Simulation summary

| Crystal | Space group | Case | experiment | Method | Result |
|---|---|---|---|---|---|
| lithium ruthenium oxide LiRuO3 | R-3c, No. 167 | - | - | PBEsol+DMFT | largest paramagnetic-state d-shell local moment at long times 0.787 Bohr magnetons; maximum instantaneous local moment of a d shell 1.847 Bohr magnetons; m*/m_band 1.789 |
| Sn4SSe2Te | P2/m, No. 10 | at a pressure of 1.5 GPa | - | PET-OMAD-S (machine-learned potential) | atomic volume 26 Å³/atom |
| Ti-Nb-Co-Ni compound TiNb3Co7Ni | R3m, No. 160 | - | - | PET-OMat-S (machine-learned potential) | atomic volume 13 Å³/atom |
| Mn-Pd-Ni compound Mn4Pd3Ni | I4/mmm, No. 139 | keeping the Mn4Co3Ni lattice | - | HSE06 hybrid DFT | calculated band gap 0.0 eV |
| iron silicide Fe2Si | P-3m1, No. 164 | (0001) biaxial strain, ε = +0.5% | - | PBEsol+DMFT | largest paramagnetic-state d-shell local moment at long times 2.306 Bohr magnetons; maximum instantaneous local moment of a d shell 2.577 Bohr magnetons |
| zinc blende GaN | - | +1.6% uniaxial deformation along [110], cell otherwise fixed | unstrained GaN (zincblende, F-43m): electron mass 0.15 m_e (band edge) | GLLB-SC | me* 0.17 m0 |
| Hf-Mn compound Hf2Mn | I4/mmm, No. 139 | - | - | PET-OMat-S (machine-learned potential) | bulk elastic modulus 116 GPa |
| C10H14O4Pt | P-1 | -1.6% biaxial strain in the (001) plane | unstrained C10H14O4Pt (P-1): volume 9.54 Å³/atom (200 K, diffraction) | r2SCAN+rVV10 | atomic volume 9 Å³/atom |